{"compound": "CoFe6Si", "space_group": "P4/mmm, no. 123", "method": "OFR2", "net moment [μB per atom]": 1.83}
{"compound": "Cr2HfN5Ti2", "space_group": "R3m, no. 160", "system": "(0001) biaxial strain, ε = +1.6%", "method": "r2SCAN+rVV10", "net moment [μB per atom]": 0.53}
{"compound": "MgO12V5", "space_group": "C2, no. 5", "method": "HSE06", "net moment [μB per atom]": 0.17}
{"compound": "Ag2Co2Rh3", "space_group": "Cm, no. 8", "method": "PBEsol", "net moment [μB per atom]": 0.71}
{"compound": "Al4NiPt4Ru", "space_group": "Amm2, no. 38", "method": "HSE12s", "net moment [μB per atom]": 0.14}
{"compound": "F4Gd3S2", "space_group": "I4/mmm, no. 139", "system": "uniaxial [001] strain of -3%", "method": "r2SCAN", "net moment [μB per atom]": 2.29}
{"compound": "IrNb2O8Ru", "space_group": "Imm2, no. 44", "system": "(001) biaxial strain, ε = +0.5%", "method": "r2SCAN", "net moment [μB per atom]": 0.08}
{"compound": "dimanganese nitride", "space_group": "Pnnm, no. 58", "system": "(001) biaxial strain, ε = -1%", "method": "HSE06", "net moment [μB per atom]": 2.03}
{"compound": "TiV2CrC4", "space_group": "R3m", "system": "on the lattice of ZrV2CrC4", "method": "EV93", "net moment [μB per atom]": 0.22}
{"compound": "Cu3Au-type Pt3V", "method": "HSE06", "remark": "doubtful", "net moment [μB per atom]": 0.32, "experiment": "saturation moment per atom = 0.0253 μB (Cu3Au type, atomically ordered)"}
{"compound": "FeB-type manganese monoboride", "system": "90° spin-spiral state", "method": "LDA", "net moment [μB per atom]": 0.00, "experiment": "MnB (Pnma): saturation moment per atom = 0.9153 μB (polycrystal, 96.2% dense, 5 K, SQUID magnetometry)"}
{"compound": "CrHfN3V", "space_group": "P3m1, no. 156", "method": "PBEsol+SOC", "net moment [μB per atom]": 0.38}
{"compound": "OsCl4", "space_group": "Cmmm", "method": "BEEF-vdW", "net moment [μB per atom]": 0.00}
{"compound": "CCa4Mn4N3P4", "space_group": "I4mm, no. 107", "method": "LDA", "net moment [μB per atom]": 0.24}
{"compound": "FeP2SrV", "space_group": "I-4m2, no. 119", "method": "r2SCAN+SOC", "remark": "doubtful", "net moment [μB per atom]": 0.63}
{"compound": "AlFeRh2", "space_group": "P4/mmm, no. 123", "system": "constrained to the FeRh2In lattice", "method": "r2SCAN+rVV10", "net moment [μB per atom]": 1.15}